{"compound": "CsGaPb2", "space_group": "P4/mmm", "method": "r2SCAN+rVV10", "V/N [Å³/atom]": 43.0}
{"compound": "orthorhombic AgBa", "space_group": "Cmcm", "experiment": "AgBa (Pnma): volume 35.86 Å³/atom (diffraction)", "method": "DFT-PBE", "V/N [Å³/atom]": 37.0}